{"compound": "α-Ti3AlC2", "method": "DFT-LDA", "C33 [GPa]": 321, "C44 [GPa]": 130, "C66 [GPa]": 152}
{"compound": "sodalite-type Ca4Al6WO16", "space_group": "I-43m", "method": "AM05", "a-axis length [angstrom]": 9.393, "observed": "a = 9.29 Å (diffraction)"}
{"compound": "monoclinic CaAlSiN3", "space_group": "Cc", "method": "DFT-LDA", "a-axis length [angstrom]": 9.784, "unit-cell parameter b [angstrom]": 5.601, "c lattice constant [angstrom]": 4.988, "angle β between lattice vectors a and c [deg]": 90.16}
{"compound": "Pd2MnSn", "space_group": "Fm-3m", "method": "r2SCAN+rVV10", "formation energy per atom [eV/atom]": -0.55}
{"compound": "monoclinic BiCdO2Cl", "space_group": "P21/m", "system": "at the r2SCAN+rVV10 geometry", "method": "LC-ωPBE", "calculated E_g [eV]": 9.23}
{"compound": "cubic K2Cd(CN)4", "space_group": "Fd-3m", "method": "r2SCAN0", "calculated E_g [eV]": 8.77}
{"compound": "tetragonal Eu2ZnGe2OS6", "space_group": "P-421m", "method": "HSE06+D3", "net spin moment [μB per atom]": 1.17}
{"compound": "CrVO4-type InVO4", "method": "r2SCANh", "atomic volume [Å³ per atom]": 13.4, "observed": "volume 13.53 Å³/atom (diffraction)"}
{"compound": "orthorhombic CaGeO3 perovskite", "method": "BLYP", "formation energy per atom [eV/atom]": -2.21, "observed": "CaGeO3 (P-1): formation enthalpy -1280 kJ/mol, or -2.66 eV/atom (298 K, thermochemical tables)"}
{"compound": "rocksalt AgBr", "space_group": "Fm-3m", "method": "r2SCAN, at 300 K with vibrations", "atomic volume [Å³ per atom]": 24.9, "observed": "volume 24.07 Å³/atom (diffraction)"}
{"compound": "wurtzite GaN", "space_group": "P63mc", "method": "r2SCANh", "ω_max(Γ) with LO-TO splitting [cm⁻¹]": 756, "observed": "zone-centre LO phonon 740 cm⁻¹ (wurtzite, single crystal, 298 K, E1, Raman scattering)"}
{"compound": "diamond (C)", "method": "AM05", "a-axis length [angstrom]": 3.551, "observed": "a = 3.57 Å (diamond, experimental reference value)"}
{"compound": "orthorhombic CsYZnSe3", "space_group": "Cmcm", "system": "at the r2SCAN+rVV10 geometry", "method": "evGW0", "calculated minimum direct energy gap [eV]": 4.01, "observed": "optical gap 2.29 eV (orthorhombic, (001) face)"}
{"compound": "tetragonal NaYTe4O10", "space_group": "P42/nbc", "system": "at the r²SCAN equilibrium geometry", "method": "LC-ωPBE", "calculated E_g [eV]": 9.68}
{"compound": "orthorhombic GeS2", "method": "r²SCAN", "atomic volume [Å³ per atom]": 26.8, "observed": "volume 24.82 Å³/atom (diffraction)"}
{"compound": "tetragonal CuFeSe2", "space_group": "P-42m", "method": "PBE+U", "atomic volume [Å³ per atom]": 23.3, "observed": "CuFeSe2 (P-42c): volume 21.12 Å³/atom (diffraction)"}